Q: What does DD-r2SCANH with spin-orbit coupling give for paraelectric SbSI (Pnma) (on the r2SCAN+rVV10 structure)?
A: The calculated direct gap E_g^dir is 2.30 eV.
When it is measured, the smallest direct gap is 1.88 eV (paraelectric, along c, 298 K, E parallel to c, absorption edge).

Task: estimate the HSE result for rocksalt silver bromide.
Answer: calculated direct gap E_g^dir 3.68 eV
As measured, AgBr (phase not stated) has a smallest direct gap of 4.44 eV (4.2 K, exciton peak plus binding energy, optical absorption).

Task: estimate the DD-RSH-CAM with spin-orbit coupling result for jalpaite CuAg3S2 (at the r²SCAN equilibrium geometry).
Answer: calculated direct gap E_g^dir 1.04 eV
In the lab, it shows an optical gap of 1.05 eV (jalpaite, I41/amd, optical reflectance).

Q: What does r2SCAN0 give for monoclinic FeK2Ge3Se8 (#4) (at the r2SCAN+rVV10 geometry)?
A: The calculated direct gap E_g^dir is 3.16 eV.
In the lab, it shows a band gap of 1.95 eV (monoclinic).

Q: What does r²SCAN give for trigonal lithium niobate?
A: The calculated direct gap E_g^dir is 4.05 eV.
Measurements on LiNbO3 (R3c) find a smallest direct gap of 4.3 eV (single crystal, 298 K, direct transition).

Task: estimate the an optimally tuned hybrid with spin-orbit coupling result for BiTaO4 (Pnna) (on the r2SCAN structure).
Answer: calculated direct gap E_g^dir 4.58 eV
Experiment gives BiTaO4 (P-1) a band gap of 3.06 eV (powder, UV-vis diffuse reflectance).

Task: estimate the PBE0 result for wurtz-stannite CdCu2SiS4.
Answer: calculated direct gap E_g^dir 3.03 eV
Measurements on CdCu2SiS4 (Pmn21) find a band gap of 2.45 eV (orthorhombic).

Task: estimate the PBE0 result for chalcopyrite CuGaS2 (I-42d) (on the r2SCAN structure).
Answer: calculated direct gap E_g^dir 2.81 eV
Experimentally, CuGaS2 (I-42d) has a band gap of 2.4 eV (chalcopyrite, direct).

Q: What does revPBE+D3 give for anatase (titanium dioxide)?
A: The calculated direct gap E_g^dir is 2.47 eV.
Experimentally, it has a smallest direct gap of 3.5 eV (anatase).

Task: estimate the HSE result for chalcopyrite zinc tin arsenide.
Answer: calculated direct gap E_g^dir 0.71 eV
In the lab, it shows a band gap of 0.73 eV.

Q: What does PBE0 give for BaCuTeF (P4/nmm) (on the r2SCAN structure)?
A: The calculated direct gap E_g^dir is 2.60 eV.
When it is measured, the band gap is 2.3 eV.

Task: estimate the PBE0 result for rhombohedral Bi2Te3 (R-3m) (on the r2SCAN+rVV10 structure).
Answer: calculated direct gap E_g^dir 1.38 eV
Experimentally, it has a smallest direct gap of 0.18 eV.

Q: What does r2SCANh give for tetragonal Sn3NaK3Se8 (#125)?
A: The calculated direct gap E_g^dir is 2.52 eV.

Task: estimate the HSE06+D3 result for orthorhombic antimony selenide (#62).
Answer: calculated direct gap E_g^dir 1.35 eV
Experiment gives Sb2Se3 (Pnma) a smallest direct gap of 1.22 eV.

Q: What does PBEsol-1/2 give for defect chalcopyrite zinc gallium selenide (at the r²SCAN equilibrium geometry)?
A: The calculated direct gap E_g^dir is 2.57 eV.
In experiments on it, the band gap is 2.2 eV (defect chalcopyrite, 298 K, approximate).

Task: estimate the r2SCANh result for antifluorite potassium selenide.
Answer: calculated direct gap E_g^dir 3.19 eV